DFT results

* PtAuAgIn (space group P4₂/mmc): HSE06 hybrid DFT theoretical band gap Eg 0.0 eV
* Mg₂GaGe (space group Amm2): DFT (PBEsol) theoretical band gap Eg 0.0 eV
* orthorhombic AgCNS (space group Pnnm), biaxial ε∥ = -1%, (001) plane: DFT (PBEsol) theoretical band gap Eg 2.2 eV [experiment: AgCNS (C2/c): band gap = 3.4 eV (powder, nanostructure, diffuse reflectance)]
* NaInSe2 (space group P-3m1), -2% biaxial strain in the (0001) plane: HISS theoretical band gap Eg 2.4 eV
* moncheite (platinum ditelluride), uniaxial strain ε = -0.5% along [11-20]: DFT-LDA theoretical band gap Eg 0.0 eV [experiment: PtTe2 (1T monolayer, P-3m1): band gap = 0.51 eV (monolayer, film, scanning tunneling spectroscopy)]
* CaAg₃Si₂ (space group Cmmm): HSEsol+SOC theoretical band gap Eg 0.0 eV
* CsSnGaF6 (space group P1), -2.4% uniaxial strain along [001]: CAM-B3LYP (remark: doubtful: this method may have relaxed the cell to another structure than the given one) theoretical band gap Eg 8.6 eV
* ReCoB₂ (space group Amm2): PBEsol+DMFT theoretical band gap Eg 0.0 eV
* Sn₃GeS₂Se₆ (space group P3m1), biaxially strained by +1.6% in the (0001) plane, cell otherwise fixed: r²SCANh theoretical band gap Eg 0.8 eV
* LaBiAl₂O₆ (space group Imm2), uniaxial strain ε = -1.5% along [100]: LAK theoretical band gap Eg 4.3 eV
* Ag₂AlBS₄ (space group I-4): PBEsol0 theoretical band gap Eg 3.8 eV
* Pb2SO (space group Pmc21): HSE06 hybrid DFT theoretical band gap Eg 1.3 eV